{"compound": "CrF5", "space_group": "Pbcm", "method": "rVV10", "calculated maximum gap around the Fermi energy [eV]": 1.229, "calculated electronic gap between occupied and empty levels [eV]": 0.097}
{"compound": "HfTi2VO8", "space_group": "No. 8", "system": "Va_O[0] (site 8 of 8), 36-atom cell, from the pure elements", "method": "DFT-PBEsol", "defect formation energy [eV]": 3.92}
{"compound": "K2SO3", "space_group": "No. 164", "system": "Ra_K (site 3 of 3), 1 in 12", "method": "HISS", "remark": "doubtful: the cell's symmetry or starting geometry may have kept it from a lower structure", "calculated maximum gap around the Fermi energy [eV]": 5.943, "calculated electronic gap between occupied and empty levels [eV]": 0.000}
{"compound": "cubic La2O3", "system": "Vac_La[0] (site 2 of 2), 40-atom cell", "method": "DFT-PBEsol", "calculated maximum gap around the Fermi energy [eV]": 3.634, "calculated electronic gap between occupied and empty levels [eV]": 0.000, "experimental value": "La2O3 (C-form, Ia-3): optical gap = 5.6 eV (film, onset of strong absorption, UV absorption edge)"}
{"compound": "Ta7GeCo4", "space_group": "Cm", "system": "middle pair", "method": "DFT-r2SCAN", "closest separation of the Ge atom pair [angstrom]": 3.520}
{"compound": "Ta5Ti3C8", "space_group": "No. 160", "system": "Nb_Ta (site 3 of 5), 6.67% Nb", "method": "DFT-PBEsol", "electronic DOS in a window of about ±0.4 eV centered on the Fermi energy [states/eV per atom]": 0.288}
{"compound": "Au3In4Sb2", "space_group": "No. 156", "method": "DFT-r2SCAN", "remark": "doubtful", "electronic DOS in a window of about ±0.4 eV centered on the Fermi energy [states/eV per atom]": 0.324}
{"compound": "Nb3Au2", "space_group": "No. 139", "system": "Co_Au, 25% Co", "method": "BEEF-vdW", "electronic DOS in a window of about ±0.4 eV centered on the Fermi energy [states/eV per atom]": 0.902}
{"compound": "Ti2PdSi2", "space_group": "No. 12", "system": "Si_Pd[0], 30-atom cell", "method": "DFT-r2SCAN", "electronic DOS in a window of about ±0.4 eV centered on the Fermi energy [states/eV per atom]": 0.548}
{"compound": "Mg2Au2Ag", "space_group": "No. 127", "system": "Vac_Au[0], 30-atom cell", "method": "HSE03", "electronic DOS in a window of about ±0.4 eV centered on the Fermi energy [states/eV per atom]": 0.285}
{"compound": "V2NbTa2C5", "space_group": "No. 166", "system": "N_C (next to 3 Nb and 3 V), 1 in 20", "method": "r2SCAN+D3(BJ)+SOC", "remark": "doubtful: the cells may differ in a second way, such as a distortion that only some of them made, so their differences needn't come from the stated change", "electronic DOS in a window of about ±0.4 eV centered on the Fermi energy [states/eV per atom]": 0.365}
{"compound": "VGeSb(1 0 0) surface", "space_group": "No. 129", "system": "5.4 Å film", "method": "DFT-HSE06", "electronic DOS in a window of about ±0.2 eV centered on the Fermi energy [states/eV per atom]": 0.375, "DOS spin polarization near EF [%]": -53.10, "largest local magnetic moment (spin contribution) [Bohr magnetons]": 2.123}
{"compound": "Y2Sb(1 0 0) surface", "space_group": "No. 129", "system": "6.6 Å film", "method": "PET-MAD-S 1.6 (machine-learned potential)", "surface energy σ [J/m2]": 1.01}
{"compound": "Cu2O3(1 1 0) surface", "space_group": "No. 43", "system": "11.2 Å film", "method": "DFT-r2SCAN", "EA [eV]": 7.20}
{"compound": "Nb2WS5Se", "space_group": "Cm", "system": "neutral W vacancy, 36-atom cell", "method": "rVV10", "electronic DOS in a window of about ±0.4 eV centered on the Fermi energy [states/eV per atom]": 0.612}
{"compound": "InGa4P4As", "space_group": "R3m", "system": "(11-20) surface, 3.9 Å film", "method": "DFT-r2SCAN", "EA [eV]": 3.61}
{"compound": "SnSe5", "space_group": "No. 12", "system": "nanosheet, 1 layer", "method": "HSE06+D3", "calculated band-gap energy [eV]": 1.20}
{"compound": "VRu2Si", "space_group": "P4/mmm", "system": "Ti substituting for V, 1 in 8", "method": "HISS", "largest local magnetic moment (spin contribution) [Bohr magnetons]": 1.464}
{"compound": "double perovskite MgLa2GeO6", "system": "In_Ge, 1 in 4", "method": "r2SCAN+D3(BJ)-ATM", "total spin moment ms of the cell [Bohr magnetons]": 1, "largest local magnetic moment (spin contribution) [Bohr magnetons]": 0.072}
{"compound": "Cd2OS(1 1 0) surface", "space_group": "No. 122", "system": "5.8 Å film", "method": "DFT-r2SCAN", "EA [eV]": 4.31}
{"compound": "LaY14Zr", "space_group": "No. 123", "system": "Zr_i[0], 32-atom cell", "method": "DFT-PBEsol", "electronic DOS in a window of about ±0.4 eV centered on the Fermi energy [states/eV per atom]": 1.392}
{"compound": "Ca3PdGa3Ge2", "space_group": "No. 189", "method": "DFT-HSE06", "electronic DOS in a window of about ±0.2 eV centered on the Fermi energy [states/eV per atom]": 0.256}
{"compound": "Ge2Mg2SeS2Te", "space_group": "No. 8", "method": "M11-L", "strong-absorption onset (α = 10 μm⁻¹) [eV]": 2.370, "spectral reflectance at 589 nm [%]": 34.30, "n at 589 nm": 3.824, "extinction coefficient k at 589 nm": 0.092, "n at 193 nm": 1.749, "extinction coefficient k at 193 nm": 2.012}
{"compound": "Sc6P3As2Sb", "space_group": "No. 12", "system": "Vac_P[0] (site 2 of 2), 36-atom cell", "method": "r2SCAN+SOC", "electronic DOS in a window of about ±0.4 eV centered on the Fermi energy [states/eV per atom]": 0.220}
{"compound": "orthorhombic SrSnO3", "space_group": "No. 62", "system": "S_O (5-fold site), 4.17% S", "method": "mTASK", "calculated maximum gap around the Fermi energy [eV]": 2.990, "calculated electronic gap between occupied and empty levels [eV]": 2.990, "experimental value": "undoped SrSnO3 (Pnma): band gap = 4.1 eV"}
{"compound": "NbSe2Br2", "space_group": "C2/m", "system": "sheet, 1 layer", "method": "r2SCAN+D3(BJ)", "remark": "doubtful", "harmonic average of the effective mass of holes over crystal directions [mₑ]": 3.582}
{"compound": "Mn2Zn5", "system": "film, in (001) orientation,, about 10 Å thick ({11-23} on the underlying hexagonal axes), with Ni for the outermost Mn", "method": "DFT-HSE06", "electronic DOS in a window of about ±0.2 eV centered on the Fermi energy [states/eV per atom]": 0.324, "DOS spin polarization near EF [%]": -10.92, "largest local magnetic moment (spin contribution) [Bohr magnetons]": 4.030}
{"compound": "ReGe5N6O3", "space_group": "No. 1", "system": "far pair", "method": "r2SCAN+rVV10", "total spin moment ms of the cell [Bohr magnetons]": 2, "largest local magnetic moment (spin contribution) [Bohr magnetons]": 0.440}
{"compound": "Cs2LaLuS4", "space_group": "P-3m1", "system": "neutral H interstitial, 32-atom cell", "method": "r2SCAN+rVV10", "total spin moment ms of the cell [Bohr magnetons]": 1, "largest local magnetic moment (spin contribution) [Bohr magnetons]": 0.155}
{"compound": "AlN", "space_group": "No. 225", "system": "Zn_Al, 1 in 16", "method": "TPSS", "remark": "doubtful", "total spin moment ms of the cell [Bohr magnetons]": 0.326, "largest local magnetic moment (spin contribution) [Bohr magnetons]": 0.024}
{"compound": "In3GaPSb3", "space_group": "R3m", "system": "Si substituting for P, 1 in 4", "method": "DFT (LDA)", "remark": "doubtful: it includes the strain energy of another functional's geometry", "substitution energy [eV]": 0.96}
{"compound": "WRh2Al", "space_group": "P4/mmm", "method": "PET-MAD-S 1.6 (machine-learned potential)", "shear modulus (VRH average) [GPa]": 118.3, "modulus of elasticity (Hill average) [GPa]": 300.0, "elastic stiffness c11 [GPa]": 416.0, "elastic stiffness c12 [GPa]": 93.34, "elastic stiffness c13 [GPa]": 154.6, "elastic stiffness c33 [GPa]": 302.4}